Simulation summary

- α-quartz-type gallium arsenate (space group P3₁21), uniaxial strain ε = -0.8% along [11-20]: SevenNet-0 (machine-learned potential) volume per atom 14.5 A^3/atom [observed: unstrained GaAsO4 (P3121): volume 13.63 Å³/atom (293 K, diffraction)]